DFT results

We ran ADP (force field) on Ni and found that its volume per atom is 10.9 Å^3/atom. Measurements on it find a volume of 10.94 Å³/atom (293 K, diffraction).
When PtPdTe4 (space group C2/m, monoclinic) (+1.6% biaxial strain in the (001) plane) is calculated with PET-MAD-S 1.6 (machine-learned potential), the volume per atom is 26.3 Å^3/atom.